crystal	symmetry	system	functional	remark	maximum zone-center phonon frequency (no LO-TO splitting) [cm^-1]	expt.
IrPdGe	P-62m	-	SevenNet-l3i5 (machine-learned potential)	without LO-TO splitting	268	-
Ti2NbGe2Si4	C222	-	MACE-MPA-0 (machine-learned potential)	without LO-TO splitting	358	-
ZnZr3N	Pmmm	-	PBEsol	without LO-TO splitting	613	-
Cd4ZnSTe4	R3m	-	PBEsol	without LO-TO splitting	268	-
Cu8Ga	I4/mmm	-	PBEsol	without LO-TO splitting	226	-
Hf2TiPt9	P-3m1	under biaxial strain of -0.75% in the (0001) plane	PET-OMAD-S (machine-learned potential)	without LO-TO splitting	206	-
ScAgCd2	Fm-3m	under biaxial strain of -0.8% in the (111) plane	r²SCAN	without LO-TO splitting	215	-
CaCuTeF	P4/nmm	-	SevenNet-0 (machine-learned potential)	without LO-TO splitting	261	-
Ti3SeS	Cmcm	on the lattice of Zr3SeS	r²SCAN	without LO-TO splitting	381	-
ilmenite-type MgGeO3	R-3	-3% uniaxial strain along [0001]	r²SCAN	without LO-TO splitting	732	unstrained MgGeO3 (R-3): highest zone-centre phonon 722 cm⁻¹ (powder, Raman and infrared spectroscopy)
δ-Pd2Al3	P-3m1	+2% biaxial strain in the (11-20) plane, other dimensions held	r²SCAN	without LO-TO splitting	306	-
Cd2Pb2SeS3	C2	-	PBEsol	without LO-TO splitting	243	-
Ba3Bi2Se6	R-3m	-	r²SCAN+rVV10	without LO-TO splitting	180	-
L21 MnCu2Sb	-	-	HSE06	without LO-TO splitting	147	-
Cd4SSe2Te	Cmmm	-	r²SCAN	without LO-TO splitting	196	-
CsRbCd2P2	P4mm	under biaxial strain of +1.6% in the (001) plane	HSE06	without LO-TO splitting	237	-
In2Ga3As5	I-4m2	same cell size and shape as In2Ga3Sb5	PBEsol	without LO-TO splitting	200	unstrained In0.4Ga0.6As (alloy, F-43m): highest zone-centre phonon 260 cm⁻¹ (far-infrared reflectivity)
KBiSe2	R3m	P = 3 GPa	PBEsol	without LO-TO splitting	172	-
SbGaN2	R3m	-	PET-MAD-S 1.6 (machine-learned potential)	doubtful: it relaxed to a cell whose proportions differ from the given one's by over 8%; without LO-TO splitting	645	-
MgPdTe	F-43m	-	PET-MAD-S 1.6 (machine-learned potential)	without LO-TO splitting	188	-
NbCo2Ni	P4/mmm	-	MACE-MPA-0 (machine-learned potential)	without LO-TO splitting	257	-
Cu2HgPbSe4	I-42m	-	LDA	without LO-TO splitting	211	-
In5GaS8	I-4	P = 2 GPa	PBEsol	without LO-TO splitting	313	-
MoPt2	Immm	-	PBEsol	without LO-TO splitting	185	-
Fe5Ni	P4/mmm	uniaxial strain ∥ [001]: -3%	PET-OMat-S (machine-learned potential)	not the ground state; without LO-TO splitting	284	-
VSi5C6	P3m1	-	PET-OMat-S (machine-learned potential)	without LO-TO splitting	881	-
CaYZn2Ge2	P-3m1	-	r²SCAN	without LO-TO splitting	259	-
RbCaAt3	P63/mmc	-	PET-MAD-S 1.6 (machine-learned potential)	without LO-TO splitting	224	-
B2 potassium hydride	-	under biaxial strain of -1.2% in the (001) plane	r²SCAN+D4	without LO-TO splitting	474	-
LuAu4	I4/mmm	-	PBEsol	without LO-TO splitting	182	-
LiAg2SbS4	I-4	uniaxial strain ∥ [110]: +0.5%	HSE06	without LO-TO splitting	366	-
LaAuF6	Fm-3m	-	HSE06	without LO-TO splitting	558	-